DFT results

Formula  Space group  Theory  Compression modulus [GPa]  experimental value
niobium tungsten oxide NbWO<sub>4</sub>  P-1  DFT (r2SCAN)  270  -
AlBPN  R3m  DFT (r2SCAN)  176  -
Al<sub>13</sub>In<sub>6</sub>Sc<sub>2</sub>Mn<sub>3</sub>O<sub>36</sub>  Cm  DFT (r2SCAN)  204  -
AlCO<sub>2</sub>N  C2/c  DFT (r2SCAN)  191  -
iron silicide FeSi<sub>2</sub>  P4/mmm  DFT (r2SCAN)  197  bulk modulus 182 GPa (α)
zinc iron oxide ZnFeO<sub>2</sub>  Cm  r²SCAN+U  118  -
chromium nitride Cr<sub>2</sub>N  P-31m  DFT (r2SCAN)  178  bulk modulus 275 GPa (powder, synchrotron X-ray diffraction in a diamond anvil cell)
Ni3O4  Cmmm  DFT (r2SCAN)  168  -
zirconium tantalum nitride ZrTaN<sub>3</sub>  R3c  DFT (r2SCAN)  241  -
MoCrRh6  P-6m2  DFT (r2SCAN)  265  -
ZrIr4Zn  P4/mmm  DFT (r2SCAN)  264  -
iron nickel boride FeNiB  Fmmm  DFT (r2SCAN)  246  -